{"formula": "berlinite (AlPO4)", "sg": "P3221", "case": "-3% uniaxial strain along [11-20]", "xc": "HSE06@PBE", "calculated smallest valence-to-conduction band gap at the same k-point [eV]": 7.756}
{"formula": "WMoSSe₃", "sg": "P3m1, no. 156", "case": "+3% shear deformation between [1-100] and [11-20]", "xc": "GW (G₀W₀@LDA)", "remark": "doubtful", "calculated smallest valence-to-conduction band gap at the same k-point [eV]": 1.268}
{"formula": "MgHgS₂ (magnesium mercury sulfide)", "sg": "R3m, no. 160", "case": "+3% biaxial strain parallel to (0001)", "xc": "GW (G₀W₀@PBE)", "calculated smallest valence-to-conduction band gap at the same k-point [eV]": 1.319}
{"formula": "GaIn₅N₆ (gallium indium nitride)", "sg": "P3m1, no. 156", "xc": "HSE", "calculated smallest valence-to-conduction band gap at the same k-point [eV]": 0.888}
{"formula": "HfZrO₄ (hafnium zirconium oxide)", "sg": "P-4m2, no. 115", "case": "+1.2% biaxial strain parallel to (001)", "xc": "r²SCAN", "calculated smallest valence-to-conduction band gap at the same k-point [eV]": 4.697}
{"formula": "Ga₂AlP₃ (gallium aluminum phosphide)", "sg": "I-4m2, no. 119", "xc": "GW (G₀W₀@PBE)", "calculated smallest valence-to-conduction band gap at the same k-point [eV]": 2.453}
{"formula": "rutile-type MnF₂", "xc": "PBE0", "calculated smallest valence-to-conduction band gap at the same k-point [eV]": 5.673, "max. atomic spin moment ms [Bohr magnetons]": 4.632, "measured": "band gap 9.0 eV (rutile), ordered moment 5 μB (rutile, for Mn)"}
{"formula": "GeSi₃", "sg": "P2/m, no. 10", "case": "+0.5% strain applied along the [100] axis", "xc": "HSE06@PBE", "calculated smallest valence-to-conduction band gap at the same k-point [eV]": 0.989}
{"formula": "Cu₃AgCl₄ (copper silver chloride)", "sg": "P-43m, no. 215", "xc": "PBE+D3(BJ)", "calculated smallest valence-to-conduction band gap at the same k-point [eV]": 0.473}
{"formula": "Ga₈P₅As₃", "sg": "Pm, no. 6", "case": "+1% biaxial strain parallel to (100)", "xc": "HSE06@PBE", "calculated smallest valence-to-conduction band gap at the same k-point [eV]": 1.609}
{"formula": "LaScO₃ (lanthanum scandium oxide)", "sg": "C2/m, no. 12", "case": "-1.5% biaxial strain parallel to (100)", "xc": "PW91", "calculated smallest valence-to-conduction band gap at the same k-point [eV]": 3.227, "measured": "unstrained LaScO3 (Pnma): band gap 6.0 eV (onset of optical conductivity)"}
{"formula": "HfSi₃O₈", "sg": "C2, no. 5", "xc": "HSE06@PBE", "calculated smallest valence-to-conduction band gap at the same k-point [eV]": 6.826}
{"formula": "β-HScO₂", "xc": "GW (G₀W₀@PBE)", "calculated smallest valence-to-conduction band gap at the same k-point [eV]": 6.937}
{"formula": "ScPb₂AsO₆", "sg": "Fm-3m, no. 225", "xc": "GGA-PBE", "remark": "doubtful", "calculated smallest valence-to-conduction band gap at the same k-point [eV]": 2.523}
{"formula": "GeSi₅", "sg": "P3m1, no. 156", "case": "+0.75% biaxial strain parallel to (0001)", "xc": "GW (G₀W₀@PBE)", "calculated smallest valence-to-conduction band gap at the same k-point [eV]": 1.819}
{"formula": "PbCd4S4Se", "sg": "I-4m2", "xc": "DFT-LDA", "calculated smallest valence-to-conduction band gap at the same k-point [eV]": 0.961}
{"formula": "GeSnO4", "sg": "Cmmm", "xc": "HSE", "calculated smallest valence-to-conduction band gap at the same k-point [eV]": 2.780}
{"formula": "TiO₂-II", "sg": "Pbcn, no. 60", "xc": "r²SCAN", "calculated smallest valence-to-conduction band gap at the same k-point [eV]": 3.007, "measured": "TiO2 (anatase, I41/amd): smallest direct gap 3.5 eV"}
{"formula": "HfTiS₄ (hafnium titanium sulfide)", "sg": "P2₁/m, no. 11", "xc": "PBEsol+U+D3(BJ)-ATM", "calculated smallest valence-to-conduction band gap at the same k-point [eV]": 0.700}
{"formula": "La2GaAlO6", "sg": "P4/mmm", "case": "at 7.5 GPa", "xc": "GW (G₀W₀@PBE)", "calculated smallest valence-to-conduction band gap at the same k-point [eV]": 4.929}
{"formula": "Y₂Sb₄Te₉", "case": "ultrathin sheet, fixed Bi₂Sb₄Te₉ cell", "xc": "RPBE", "calculated smallest valence-to-conduction band gap at the same k-point [eV]": 1.073}
{"formula": "LiNbO₃ (lithium niobium oxide)", "sg": "P4mm, no. 99", "xc": "HSE", "calculated smallest valence-to-conduction band gap at the same k-point [eV]": 3.980, "measured": "LiNbO3 (R3c): smallest direct gap 4.3 eV (single crystal, 298 K, direct transition)"}
{"formula": "In₃GaSe₄ (indium gallium selenide)", "sg": "P3m1, no. 156", "xc": "GW (G₀W₀@PBE)", "calculated smallest valence-to-conduction band gap at the same k-point [eV]": 0.959}
{"formula": "GeSiO₄", "sg": "Cmmm, no. 65", "case": "-0.8% strain applied along the [100] axis", "xc": "GLLB-SC", "calculated smallest valence-to-conduction band gap at the same k-point [eV]": 5.416}